Simulation summary

According to optB88-vdW, ReSSe (R3m) has a B0 of 40 GPa.

According to LAK, Ti2HfPb3O9 (P4mm) has a hole effective mass (harmonic mean over directions) of 0.584 m₀.

According to LAK, Nb2Se5 (I4/mmm) (P = 2 GPa) has a theoretical energy gap of 0.00 eV.

At the HSE06@PBE level, gray Se (-1.5% uniaxial strain parallel to [11-20]) shows a theoretical smallest valence-to-conduction band gap at the same k-point of 1.656 eV. In the lab, unstrained Se (P3221) shows a smallest direct gap of 1.95 eV (at an unstated temperature).